Calculated properties

1. B2 TiRu, +6.75% shear strain between [001] and [110]: LDA lowest zone-center optical phonon frequency (negative if imaginary) 214.7 cm^-1
2. LiBeP (space group P4/nmm, no. 129): LDA (VWN) hole effective mass mh* harmonically averaged over directions 0.355 m₀
3. MoVSe4 (space group P-6m2): mBEEF magnetic moment 0.2 μB/atom
4. RuPtO4 (space group Cmmm, no. 65), -2.4% biaxial strain in the (001) plane: PBEsol+DMFT long-time d-shell moment in the paramagnet (maximum over sites) 1.121 Bohr magnetons, maximum instantaneous local moment of a d shell 1.772 Bohr magnetons
5. Ag2CdSiSeTe3 (space group Cm, no. 8), -3.6% biaxial strain in the (100) plane: PET-OMat-S (machine-learned potential) (remark: without LO-TO splitting) ω_max(Γ) 375 cm^-1
6. CsCdHgGaSe4 (space group C2, no. 5): r2SCAN+D4 average high-frequency dielectric constant 5.491, long-wavelength index of refraction (isotropic average) 2.343
7. ZnSb2Se (space group R3m, no. 160): PET-OMAD-S+D3(BJ) (machine-learned potential) bulk modulus B0 45 GPa
8. wurtzite-derived Mg2PN3: PET-MAD-S 1.6 (machine-learned potential) isotropic average of the lattice thermal conductivity tensor at 300 K 24.55 W/mK, average lattice thermal conductivity of the isotopically pure crystal at 300 K 25.20 W/mK
9. C11b Cr2Al (space group I4/mmm), +1.6% biaxial strain in the (110) plane, other dimensions held: PBEsol (remark: without LO-TO splitting) ω_max(Γ) 385 cm^-1
10. IrO2 (space group P42/mnm), +2% uniaxial strain along [110]: r²SCAN intrinsic resistivity at 300 K 9 uOhm cm; vs experiment: unstrained IrO2 (rutile, P42/mnm): resistivity 35 μΩ cm (bulk)
11. Al2Se2Te (space group I4_1md, no. 109): LDA (remark: doubtful) CBM effective mass 0.19 m₀
12. Ca7Be (space group P-6m2, no. 187): LDA (remark: doubtful: it includes the strain energy of another functional's geometry) alloy formation energy referenced to the P63/mmc phases of beryllium and calcium 246.5 meV per atom
13. Co2Si (space group P-62m): BEEF-vdW cell volume per atom 11 Å³/atom; vs experiment: Co2Si (Pnma): volume 10.89 Å³/atom (diffraction)
14. ordered Hf0.5Ti1.5CN (space group I4/mmm, no. 139): HISS cell volume per atom 10 Å³/atom
15. Mg6ZrTe8 (space group Fm-3m, no. 225): r²SCAN lowest zone-center optical phonon frequency (negative if imaginary) 35.90 cm^-1, isotropic average of the lattice thermal conductivity tensor at 300 K 1.056 W/mK, average lattice thermal conductivity of the isotopically pure crystal at 300 K 1.060 W/mK
16. Ba3As2P4N8O6 (space group P-1, no. 2), -2.4% uniaxial strain along [001]: r2SCANh computed energy gap 5.3 eV
17. ordered CdSe0.2Te0.8 (space group I-4, no. 82): r²SCAN (remark: doubtful) c-axis lattice thermal conductivity at 300 K 4.721 W/mK
18. Sr2BiNbO6 (space group R-3, no. 148): MN12-SX computed energy gap 3.3 eV
19. Au2CuSn (space group R3m, no. 160): HSE03 average DOS within approximately ±0.2 eV of the Fermi level 0.280 states/eV per atom, mean Fermi speed 11.70 10⁵ m/s
20. Rh3Al5 (space group Cmm2), on the lattice of Ag3Al5: r²SCAN average DOS within approximately ±0.2 eV of the Fermi level 0.468 states/eV per atom
21. MgCeSn (space group I4/mmm, no. 139): PBEsol bulk modulus B0 56 GPa
22. CaZn4S4Se (space group R3m, no. 160): r²SCAN cell volume per atom 22 Å³/atom
23. PtCuAsS2 (space group Cmc2_1, no. 36): PET-MAD-S 1.6 (machine-learned potential) formation energy from the elements -0.5 eV/atom
24. B11 TiAg, +0.8% uniaxial strain along [110]: r²SCAN lowest zone-center optical phonon frequency (negative if imaginary) 90.87 cm^-1
25. ordered Bi2Te0.75S2.25 (space group Pm, no. 6): vdW-DF2 cell volume per atom 32 Å³/atom
26. Cs2HfBr2I4 (space group C2/m, no. 12): PET-OMat-S (machine-learned potential) cell volume per atom 46 Å³/atom
27. AlB3N4 (space group P-43m, no. 215), at 16 GPa: PBEsol lowest zone-center optical phonon frequency (negative if imaginary) 456.6 cm^-1, isotropic average of the lattice thermal conductivity tensor at 300 K 210.3 W/mK, average lattice thermal conductivity of the isotopically pure crystal at 300 K 223.2 W/mK
28. thallium niobate (TlNbO3) (space group P4mm, no. 99): PBEsol (remark: doubtful: it relaxed to a cell whose proportions differ from the given one's by over 8%) formation energy from the elements -2.2 eV/atom
29. ordered K0.5Na0.5Mg0.25Zn0.75P (space group Fmm2, no. 42): PET-OMAD-S (machine-learned potential) formation energy from the elements -0.5 eV/atom
30. ordered Mg1.5Zn0.5SiO4 (space group R-3m, no. 166), on the lattice of Mg3ZnGe2O8: DD-RSH-CAM+SOC computed energy gap 7.4 eV
31. SrPtGa (space group P-6m2, no. 187): PET-OMAD-S (machine-learned potential) formation energy from the elements -0.8 eV/atom
32. Ga2InN2As (space group P3m1, no. 156): HSE06 computed energy gap 0.0 eV